Computed values

PET-OMat-S (machine-learned potential) run on Al₆N₅As [Cm, monoclinic] finished: heat of formation = -1.06 eV per atom
r2SCAN run on FeSbAsS [P4/nmm, tetragonal] (remark: doubtful: it includes the strain energy of another functional's geometry) finished: heat of formation = 0.20 eV per atom
LDA run on ZrSnS₄ [P2/m, monoclinic] (remark: doubtful: it includes the strain energy of another functional's geometry) finished: heat of formation = -1.03 eV per atom
r2SCAN run on ordered AlSe₀.₂₅S₀.₇₅ [P3̄m1, trigonal], ordered, space group P3̄m1, 17% unlike pairs (remark: doubtful: it includes the strain energy of another functional's geometry) finished: heat of formation = -0.97 eV per atom
r²SCAN+rVV10 run on Fe₂In [Cmmm, orthorhombic] (remark: not the ground state; doubtful: it includes the strain energy of another functional's geometry) finished: heat of formation = 0.25 eV per atom
PBE run on YTaO₄ [I4₁md, tetragonal] finished: heat of formation = -3.20 eV per atom; vs measured: YTaO4 (M' monoclinic, P2/c): formation enthalpy = -2067 kJ/mol, or -3.571 eV/atom (powder, 298 K, oxide melt solution calorimetry with literature oxide enthalpies)
PBEsol run on LiBr [F4̄3m, cubic] finished: heat of formation = -1.66 eV per atom; vs measured: LiBr (NaCl type, Fm-3m): formation enthalpy = -83.9 kcal/mol (298 K)
LDA run on Mg6S2Se3Te [P3m1] finished: heat of formation = -1.25 eV per atom
LAK run on CdAs [Pbca] (remark: doubtful: it includes the strain energy of another functional's geometry) finished: heat of formation = -0.16 eV per atom
rev-vdW-DF2 run on TaVRe₂ [P2/m, monoclinic] (remark: doubtful: it includes the strain energy of another functional's geometry) finished: heat of formation = -0.20 eV per atom
WC run on Pt₂Ni₂GeSi₃ [Pm, monoclinic] (remark: doubtful: it includes the strain energy of another functional's geometry) finished: heat of formation = -0.58 eV per atom
SevenNet-l3i5 (machine-learned potential) run on Rb₂TaNbO₆ [Pmm2, orthorhombic] finished: heat of formation = -2.47 eV per atom
RPBE run on TaWMo2 [P2/m] finished: heat of formation = -0.09 eV per atom
PBE run on Ni2PdSn [Fm-3m] finished: heat of formation = -0.21 eV per atom
LDA run on rock-salt TaC [Fm-3m] finished: heat of formation = -0.69 eV per atom; vs measured: formation enthalpy = -144.1 kJ/mol (compiled thermochemical value)
r2SCAN run on GaBP₂ [P3̄m1, trigonal] finished: heat of formation = 0.27 eV per atom